Computed values

crystal	space group	case	functional	remark	result	experiment
rhombohedral IrO₂ (iridium oxide)	R3̄m	-	rev-vdW-DF2	-	density of states within about 0.2 eV of the Fermi level 0.891 states/eV per atom; mean Fermi velocity 2.325 10⁵ m/s	-
Ba2HfNbO6	Fm-3m	+2% biaxial strain in the (111) plane	TASK	-	density of states within about 0.2 eV of the Fermi level 0.263 states/eV per atom	-
Pd2AgCu2In	P-6m2	on the lattice of Ni2AgCu2In	optB88-vdW	-	density of states within about 0.2 eV of the Fermi level 0.310 states/eV per atom	-
hexagonal intermetallic PdSn	P6/mmm	-	PBEsol	doubtful	density of states within about 0.2 eV of the Fermi level 0.558 states/eV per atom	-
monoclinic intermetallic Pt₃Ni₄	C2/m	-	mBEEF	-	density of states within about 0.2 eV of the Fermi level 0.906 states/eV per atom; spin polarisation near the Fermi level -64.25 %; largest spin moment on one atom 0.934 μB	-
monoclinic intermetallic Zr₂Ir₂Al₃Ga	Cm	-	LDA	-	density of states within about 0.2 eV of the Fermi level 0.502 states/eV per atom	-
Heusler SnCo₂Ti	Fm3̄m	-1.5% (110) biaxial strain	PBEsol	-	density of states within about 0.2 eV of the Fermi level 0.488 states/eV per atom; mean Fermi velocity 2.453 10⁵ m/s; spin polarisation near the Fermi level 12.32 %; largest spin moment on one atom 0.990 μB; energy relative to the unstrained cell 7.124 meV/atom; mean in-plane stress, positive in tension -5.424 GPa	unstrained SnCo2Ti (Fm-3m): ordered moment = 1.03 μB (for Co, Moment per Co)
cubic Mo₃Sb (molybdenum antimonide)	Pm3̄n	+3% (001) biaxial strain, out-of-plane dimension fixed	r²SCAN	-	density of states within about 0.2 eV of the Fermi level 0.707 states/eV per atom; energy relative to the unstrained cell 46.12 meV/atom; mean in-plane stress, positive in tension 14.05 GPa	-
tetragonal intermetallic CoAl₂	I4/mmm	-	r2SCAN+SOC	doubtful: a missing or small moment may come from starting with too little spin, or none	density of states within about 0.2 eV of the Fermi level 0.516 states/eV per atom	-
tetragonal intermetallic Co₂PdFe₄	I4mm	-	PBEsol	-	density of states within about 0.2 eV of the Fermi level 0.735 states/eV per atom; spin polarisation near the Fermi level -27.20 %; largest spin moment on one atom 2.767 μB	-
orthorhombic SrSnZnSb₂ (strontium tin zinc antimonide)	Cmc2₁	-	LDA	-	density of states within about 0.2 eV of the Fermi level 0.127 states/eV per atom	-
orthorhombic intermetallic Ru₃NiAl₆	Amm2	-	HISS	-	density of states within about 0.2 eV of the Fermi level 0.222 states/eV per atom	-